Simulation summary

PdNiCuIn (space group Pmmm) was studied in SevenNet-0 (machine-learned potential) (remark: without LO-TO splitting), where its maximum zone-center phonon frequency (no LO-TO splitting) equals 215 cm⁻¹. Within DFT-r2SCAN, SrCd2As2 (space group P-3m1) (uniaxially strained by +1.6% along [0001]) (remark: without LO-TO splitting) is found to have a maximum zone-center phonon frequency (no LO-TO splitting) of 166 cm⁻¹. Within SevenNet-0 (machine-learned potential), Cr4N (space group Pm-3m) is found to have a longitudinal wave speed cL in a polycrystal of 8.140 km s⁻¹, a S-wave velocity of the polycrystalline material of 3.276 km s⁻¹ and a θD from the mean sound velocity of 497.7 K. Within r2SCAN+rVV10, CoAsO4 (space group P2/m) is found to have a shortest distance between cobalt and a neighbouring atom of 1.898 Å. Ru2Nb2C3 (space group C2/m) (lattice fixed to that of Cr2Nb2C3) was studied in DFT-PBEsol, where its DOS within ~0.2 eV of EF equals 0.510 states/eV per atom. Within HSE06+D3(BJ), C8H7NO2 (space group P21) (remark: doubtful) is found to have a directionally averaged hole effective mass (harmonic mean) of 2.076 m0. Within DFT-r2SCAN, ordered CuGaS1.5Te0.5 (space group C2) is found to have a ΔHf of -0.59 eV per atom. InGeTe3 (space group P21/m) was studied in PET-OMat-S (machine-learned potential), where its polycrystalline shear modulus in the Voigt-Reuss-Hill approximation equals 5.44 GPa, its Young's modulus E in the Hill approximation equals 15.09 GPa, its Voigt-Reuss-Hill Poisson ratio ν_VRH equals 0.388, its longitudinal wave speed cL in a polycrystal equals 2.250 km s⁻¹, its S-wave velocity of the polycrystalline material equals 0.964 km s⁻¹ and its θD from the mean sound velocity equals 101.8 K. In the lab, InGeTe3 (R-3) shows a longitudinal speed of sound of 2.842 km/s (polycrystal) and a transverse speed of sound of 1.452 km/s (polycrystal). Within DFT-PBEsol, Ba3La4O9 (space group R3) (remark: doubtful) is found to have a directionally averaged hole effective mass (harmonic mean) of 2.199 m0. Within DFT (LDA), As2TeSeBr2 (space group Cm) (remark: doubtful: it includes the strain energy of another functional's geometry) is found to have a ΔHf of -0.26 eV per atom. Pt3SSe5 (space group P31m) (uniaxially strained by +1.5% along [11-20]) was studied in MN12-SX, where its calculated band gap equals 0.36 eV. Within DFT-PBEsol, SrPdNi4 (space group P-6m2) is found to have a ΔHf of -0.05 eV per atom. Within DFT (LDA), Al2SeSCl2 (space group Pm) is found to have an electron effective mass of 0.37 m0. Within DFT-PBEsol, wurtzite CdS ((10-10)-plane biaxial strain: +2%) is found to have a wavenumber of the lowest-lying optical phonon at the Brillouin zone centre (negative if imaginary) of 43.40 cm⁻¹. C28H18N2O2 (space group P21/c) (at 1.5 gigapascals) was studied in MN15, where its calculated band gap equals 2.40 eV. Measurements on C28H18N2O2 (P21/c) find an optical gap of 1.7 eV (film, UV-vis absorption edge). MgMnMo2O8 (space group P2) was studied in SevenNet-l3i5 (machine-learned potential), where its volume equals 11.7 Å^3/atom. Y3InS6 (space group Cmc21) (uniaxially strained by -2.25% along [100]) was studied in SevenNet-0 (machine-learned potential), where its volume equals 23.7 Å^3/atom. ordered YSc0.5Ga0.5N2 (space group C2) was studied in DFT-HSE06, where its volume equals 12.7 Å^3/atom. Within DFT-HSE06, Ga6PSb5 (space group Pmmm) (lattice fixed to that of In6PSb5) is found to have a calculated band gap of 0.00 eV. CoCu4Al2 (space group I4mm) was studied in BEEF-vdW, where its ΔHf equals 0.04 eV per atom. Within DFT-PBEsol, Zr2Co2Ni (space group Immm) ((001)-plane biaxial strain: +0.8%) is found to have a volume of 14.7 Å^3/atom. AlB2-type TaB2 (uniaxially strained by +1.2% along [11-20]) was studied in DFT-PBEsol, where its volume equals 9.1 Å^3/atom. Measurements on unstrained TaB2 (P6/mmm) find a volume of 8.93 Å³/atom (diffraction). UPt2Si2 (space group I4/mmm) was studied in LDA (VWN), where its largest local spin magnetic moment μ_spin equals 1.896 μ_B. Measurements on UPt2Si2 (P4/nmm) find an ordered moment of 1.67 μB (for U). GeSi6C7 (space group Imm2) was studied in DFT-HSE06, where its ΔHf equals -0.21 eV per atom. Within rev-vdW-DF2, AgC4N3 (space group Ima2) is found to have a maximum distance from N to its first-shell neighbors of 1.172 Å. Within DFT-HSE06, Mg2AgAl (space group P63/mmc) is found to have a DOS within ~0.2 eV of EF of 0.222 states/eV per atom. BeCP2 (space group I-42d) was studied in PET-OMat-S (machine-learned potential), where its K0 equals 37 GPa. Within optB88-vdW, YGaCl6 (space group R-3) (remark: doubtful: it includes the strain energy of another functional's geometry) is found to have a ΔHf of -1.86 eV per atom. Within DD-r2SCANH, CsYMnCl6 (space group P-31c) is found to have a largest local spin magnetic moment μ_spin of 4.644 μ_B. RuPt4NiAl4 (space group Amm2) was studied in HSE12s, where its calculated band gap equals 0.00 eV. ordered In0.5Al0.5P0.5As0.5 (space group Pmm2) (ε = +3% along [001], all other strain components zero) was studied in DFT-PBEsol, where its ⟨dNN⟩ equals 2.476 Å, its smallest first-neighbour distance of indium equals 2.570 Å and its maximum distance from In to its first-shell neighbors equals 2.627 Å. ordered Hf0.25Zr0.25Ti0.5Si2 (space group Pm) ((100)-plane biaxial strain: +0.8%) was studied in DFT-r2SCAN, where its DOS within ~0.4 eV of EF equals 0.265 states/eV per atom, its energy relative to the unstrained structure equals 1.520 meV per atom and its mean biaxial stress (tension positive) equals 2.092 GPa.